First-principles data

Crystal & Symmetry & System & Functional & Result & measured \\
\hline
Ta$_6$Nb$_5$Ir & Immm & - & r²SCAN & shear modulus 59 GPa; Young's modulus 161 GPa & - \\
Ti$_5$VCrBi & P4/mmm & - & r²SCAN & formation energy 0.0 eV per atom & - \\
MnC6S & Amm2 & - & r²SCAN+rVV10, by a search for non-collinear orders & net moment with spins free to turn 0.00 μB per formula unit & - \\
MoSe$_4$ & P1 & - & r²SCAN+rVV10 & formation energy -0.4 eV per atom & - \\
Zn$_2$GeO$_3$ & Pma2 & - & r²SCAN & formation energy -1.4 eV per atom & - \\
Ga2O3 & Pnma & no spin & r²SCAN+rVV10 & formation energy -2.1 eV per atom & Ga2O3 (C2/m): formation enthalpy = -1089 kJ/mol (298 K, Kubaschewski thermochemical tables) \\
HfSe(P2Se6) & P1 & - & r²SCAN+rVV10 & calculated least direct gap 1.52 eV & - \\
NiAl$_5$Si$_2$P$_8$ & I$\bar{4}$m2 & double counting: fixed, bands: pbesol, kelvin: 600 & PBEsol+DMFT at 600 K with a fixed double counting & magnetic ions' share of the states at the poorer edge of the gap by DMFT, taken as 0 if there is no gap or a wide band sets it 0.00 % & - \\
SrLaCuN$_2$ & C2/m & - & r²SCAN & volume 18 Å³ per atom & - \\
Mn$_4$AlC$_3$ & P6$_3$/mmc & - & r²SCAN & density 5.81 g/cm³; cohesive energy 4.96 eV/atom; states at Fermi level 0.208 per eV per atom & - \\
LaPtAl & P$\bar{6}$m2 & - & r²SCAN & formation energy -1.0 eV per atom & - \\
Co$_3$Al & P4/mmm & - & r²SCAN & largest atomic moment 2.13 μB; magnetisation 1.24 T; size of the spin polarisation at Fermi level 34 %; lead of parallel spins over the best other order 111 meV per magnetic atom & - \\